DFT results

SnO2, sheet, two layers, parallel, O over O | PBE+D3(BJ) | CBM depth below vacuum 5.87 eV
Cs2MgCdBr6 (P-3m1), 1 + 1 superlattice | PET-MAD-S 1.6+D3(BJ) (machine-learned potential) | G_VRH 6.14 GPa | aggregate Young's modulus Y (VRH) 16.39 GPa | maximum zone-centre phonon frequency ω_max of the modelled cell 273.5 cm⁻¹ | VRH Poisson's ratio 0.333
trigonal Al3AsSb2 (P3m1) | PET-OMat-S (machine-learned potential) | mean atomic volume 27.9 A^3/atom
TaNb3Bi2P2 (Pmm2) | PBE (remark: doubtful: it includes the strain energy of another functional's geometry) | E_form -0.15 eV/atom
PdFeCoNi (Pmmm) | PBE | mean atomic volume 12.3 A^3/atom
FeCoPt4Ni2 (Pmmm), 1 + 1 superlattice | AM05 | net magnetization 0.91 Bohr magnetons per atom
rhombohedral In2PSb (R3m) | r2SCAN | mean atomic volume 30.3 A^3/atom
InSe (indium monoselenide), two-dimensional crystal, parallel-stacked bilayer, Se on top of Se | PBE+D3(BJ) | ionisation energy 5.73 eV
rhombohedral CuTaO3 (R-3c) | LDA (remark: doubtful) | orientationally averaged effective hole mass (harmonic average) 2.700 m0
InGaSeTe, two-dimensional crystal, 180°-twisted bilayer, Te-on-In stacking | r2SCAN+D3(BJ) (remark: doubtful) | ionisation energy 5.92 eV
orthorhombic AlGaPAs (Pmm2), SL with (m, n) = (1, 1) | GLLB-SC | conduction-band effective mass 0.33 m0
trigonal Cd2ZnS3 (P3m1) | PET-OMAD-S (machine-learned potential) | E_form -0.67 eV/atom
rhombohedral Sc2AlGaO6 (R3) | PBE | conduction-band effective mass 0.61 m0
HfZrS2Te2 (Pm) | PBE+D3(BJ) | electronic density of states near the Fermi level (within about 0.4 eV) 0.227 states/eV per atom
LuTlPI, two-dimensional crystal | PET-MAD-S 1.6 (machine-learned potential) (remark: doubtful: it includes the strain energy of another functional's geometry) | E_form -1.13 eV/atom
trigonal CdHgZn2S4 (P3m1), SL with (m, n) = (1, 1) | Stillinger-Weber (force field) | mean atomic volume 22.2 A^3/atom
orthorhombic ZrTiTa2W2 (Pmna), SL with (m, n) = (2, 2) | r2SCAN | mean atomic volume 18.0 A^3/atom
orthorhombic RhNiCu (Imm2) | PBEsol | mean atomic volume 11.9 A^3/atom
orthorhombic BaSrZrTiO6 (Pmm2), SL with (m, n) = (2, 2) | LAK (remark: doubtful) | orientationally averaged effective hole mass (harmonic average) 1.467 m0
FeCoPtNi (Pmmm) | LDA (remark: doubtful: it includes the strain energy of another functional's geometry) | E_form -0.09 eV/atom
cubic Mg3As2 (magnesium arsenide) (Pn-3m) | PBEsol | E_form -0.44 eV/atom; vs observed: Mg3As2 (phase not stated): formation enthalpy = -440 kJ/mol, or -0.91 eV/atom (298 K, Knudsen effusion mass spectrometry)
CsCl-type CuPd, SL with (m, n) = (1, 1) | r2SCAN (remark: doubtful) | electronic density of states near the Fermi level (within about 0.4 eV) 0.583 states/eV per atom
orthorhombic calcium chloride (Pnnm) | PBEsol | theoretical band gap Eg 5.39 eV; vs observed: band gap = 10.5 eV (single crystal, XPS and quantum yield)
rhombohedral CoNiSi2Ge2 (R-3m), SL with (m, n) = (4, 4) | PBEsol | D_calc 6.435 g/cm³ | average nearest-neighbor distance 2.337 angstrom | cell length a 3.864 angstrom | lattice parameter c 38.20 angstrom | average distance from Si to its 4 nearest neighbors 2.337 angstrom | average distance from Ge to its 4 nearest neighbors 2.411 angstrom
orthorhombic Mg2Zn2SSe2Te (Fmm2), SL with (m, n) = (1, 1) | PBE | D_calc 4.003 g/cm³ | average nearest-neighbor distance 2.477 angstrom | cell length a 8.350 angstrom | b lattice parameter 8.359 angstrom | lattice parameter c 11.81 angstrom | average distance from Zn to its 4 nearest neighbors 2.522 angstrom
HfZrCN (P3m1), 1 + 1 superlattice | PET-MAD-S 1.6 (machine-learned potential) | E_form -1.43 eV/atom
BiSbSe3, two-dimensional crystal, 180°-twisted bilayer, Se-on-Sb stacking | r2SCAN+D3(BJ) | adhesion energy between the two layers 0.310 J m-2
tetragonal FeCoNi (I4mm) | PBE | net magnetization 1.63 Bohr magnetons per atom; vs observed: Fe0.333Co0.333Ni0.333 (alloy, Fm-3m): saturation moment per atom = 1.702 μB (5 K, SQUID magnetometry)
Sb2Te3 (antimony telluride), two-dimensional crystal, 2L, parallel, top-layer Te over bottom-layer Sb | PBE+D3(BJ) | ionisation energy 4.64 eV
C (carbon), two-dimensional crystal | r2SCAN+rVV10 | cell length a 2.457 angstrom | average nearest-neighbor distance 1.419 angstrom | out-of-plane distance between the outermost atoms 0.000 angstrom
trigonal Al2B2N2AsP (P3m1), SL with (m, n) = (1, 1) | MACE-MPA-0 (machine-learned potential) | incompressibility 129 GPa
monoclinic Sn2Pb2SSe3 (Pm), SL with (m, n) = (2, 2) | rev-vdW-DF2 | E_form -0.54 eV/atom